Computed values

YScAl2O6 [No. 14]
functional: PBE0+D3(BJ)
computed minimum vertical band gap: 5.722 eV

Mo3WS5Se3 [No. 156], (0001) in-plane biaxial strain of +0.8%
functional: r²SCAN+rVV10
computed minimum vertical band gap: 1.410 eV

CdZnSeTe [No. 160], under uniaxial strain of +0.5% in the [1-100] direction
functional: HSE06@PBE
computed minimum vertical band gap: 1.512 eV

BiAsSe2Te, sheet
functional: PBEsol
computed minimum vertical band gap: 0.806 eV

BN [F-43m], +3% biaxial strain in the (111) plane
functional: GW (G0W0@PBE)
computed minimum vertical band gap: 10.37 eV
lab value: BN (hexagonal (layered), P63/mmc): smallest direct gap = 6.42 eV (film, 300 K, photocurrent excitation spectroscopy)

rock-salt SrTe
functional: LDA
computed minimum vertical band gap: 2.200 eV
lab value: smallest direct gap = 3.6 eV (optical spectroscopy)

HfZr3O8 [No. 12]
functional: r²SCAN
computed minimum vertical band gap: 4.187 eV

AlInGa6As8 [No. 121], under uniaxial strain of -1% in the [100] direction
functional: HSE06@PBE
computed minimum vertical band gap: 1.451 eV